Calculated properties

At the r2SCAN+rVV10 level, AlCNSi in Pmn21, #31 (temperature: 300) shows a κL along c at 300 K (r2SCAN-BTE) of 240.49 W/(m·K).
At the r2SCAN+U level, CaCuGe2O6 in C2/c shows a theoretical density of 4.79 g/cm³ and an energy relative to competing phases of 34 meV per atom.
According to r²SCAN, Ca3CdO4 in Cmmm, #65 has a largest principal value of the r2SCAN BTE lattice thermal conductivity tensor at 300 K of 11.41 W/(m·K).
According to derived from AMSET without the carriers' screening of phonons (r2SCAN's bands fitted to HSE06's, with spin-orbit coupling), and from the phonons' Boltzmann equation (r2SCAN+rVV10), ScInS3 in Fddd (temperature: 300) has a p-type zT_max at 600 K with κ_lat extrapolated from 300 K of 0.317.
According to r²SCAN, the (01-12) surface plane of α-O4SrU has a surface formation energy of 0.7 J/m².
According to r²SCAN, the (011) surface plane of La2LiO6Ru in P21/c, #14 (remark: may be polar) has a surface formation energy of 1.1 J/m².
According to r²SCAN, thenardite-type Ag2O4S has an elastic shear modulus of 11 GPa and an E-modulus of 31 GPa.
At the r²SCAN level, AlTa in Cmmm, #65 shows a cell volume per atom of 17 Å³/atom.
According to HSE, BaO2Sn in P21/c, #14 has a formation enthalpy of -2.0 eV atom⁻¹.
At the r2SCAN+rVV10 level, In5Te in Cm, #8 shows a net spin moment of 0.0 μB per atom.
According to r2SCAN+rVV10, HgPo in Fm-3m has a formation enthalpy of 0.0 eV atom⁻¹.
According to r2SCAN+rVV10, Ga2GeTe in I-42d (temperature: 300) has a largest principal value of the r2SCAN BTE lattice thermal conductivity tensor at 300 K of 11.06 W/(m·K), an isotopically pure average lattice thermal conductivity at 300 K (r2SCAN, BTE) of 10.89 W/(m·K), a r2SCAN BTE 4ph share of heat-carrying phonon scattering at T = 300 K of 11.0 %, a thermal-conductivity-weighted median phonon mean free path at 300 K from r2SCAN BTE calculations of 91.5 nm, a r2SCAN phonon thermal conductivity in the a direction at 300 K from Boltzmann transport theory of 11.06 W/(m·K) and a b-axis κl at T = 300 K obtained by solving the BTE with the r²SCAN functional of 11.06 W/(m·K).
At the r2SCAN, for the best-conducting or the mean polarisation level, Au2CaIn in P63/mmc, #194 (wavelength: 633, thickness: 10) (remark: above a zero of ε1 at 4.21 eV that is too damped to count) shows an energy ħω_pl of the lowest plasma resonance (highest-conductivity or mean polarisation) of 11.08 eV.
According to r2SCAN, with independent particles, monoclinic NbTe2 in C2/m, #12 (gap: HSE06) has a thickness for OD 3 at 193 nm of 59 nm, a film refractive index at 193 nm of 1.52 and a thin-film extinction coefficient (k) at λ = 193 nm of 1.83.
According to Eliashberg theory (on r2SCAN's linear response, with PBEsol's spin-orbit correction), AgBa2Bi4Li3 in P-4m2, #115 has a Sommerfeld coefficient γ (r2SCAN, SOC-corrected where applicable) of 11.46 mJ/(mol K²), an anisotropic Eliashberg Tc (r2SCAN, with any spin-orbit correction) of 1.0 K, an electron-phonon coupling constant of 0.41, an isotropic Eliashberg Tc of 0.2 K, a r2SCAN London penetration depth λL in the clean limit, including any SOC correction of 66 nm and a ξ_clean (r²SCAN, incl. spin-orbit coupling correction, if any) of 4064 nm.
At the r²SCAN level, ilmenite NiO3Ti shows an elastic shear modulus of 92 GPa and an E-modulus of 239 GPa.
According to r2SCAN+U with the gap of HSE06, with independent particles, triclinic perovskite BiNiO3 has a thin-film extinction coefficient (k) at λ = 365 nm of 0.63 and a film refractive index at 365 nm of 2.37.
At the HSE level, orthorhombic MgGeN2 in Pna21 shows a theoretical smallest direct band-gap energy Eg,dir of 4.18 eV, a theoretical density of 4.43 g/cm³ and an energy relative to competing phases of -249 meV per atom. As measured, MgGeN2 (Pna21) has a density of 4.41 g/cm³ (X-ray density, X-ray powder diffraction). As measured, MgGeN2 (Pna21) has a band gap of 4.28 eV (film, optical transmittance).
At the HSE level, Na2O3Si in Cmc21, #36 shows a theoretical smallest direct band-gap energy Eg,dir of 6.09 eV.
At the r²SCAN level, Re3Ta5 in P4/mmm, #123 shows a theoretical density of 18.28 g/cm³, an energy relative to competing phases of 1 meV per atom, a cohesive energy of the solid of 8.24 eV atom⁻¹ and a total density of states (TDOS) at EF of 0.27 per eV per atom.
At the HSE level, CuGeP3Si in Cm, #8 shows a lattice thermal conductivity along the most conductive direction at 300 K from the Boltzmann transport equation with HSE06 of 33.13 W/(m·K).
At the r²SCAN level, GeMn2O4 in Imma, #74 shows a bulk modulus of 160 GPa. Experimentally, GeMn2O4 (olivine, Pnma) has a bulk modulus of 123 GPa (powder, 300 K, high-pressure synchrotron x-ray diffraction).
According to isotropic Eliashberg theory in r2SCAN, D023 Al3Zr has a superconducting critical temperature Tc (isotropic Migdal–Eliashberg, r2SCAN, with any spin–orbit coupling correction) of 0.0 K.
According to r2SCAN+rVV10, As4CdGa4S in R3m, #160 has a largest principal value of the r2SCAN BTE lattice thermal conductivity tensor at 300 K of 18.45 W/(m·K) and an increase in lattice thermal conductivity on isotopic purification at 300 K (dispersion-corrected r2SCAN) of 2.3 %.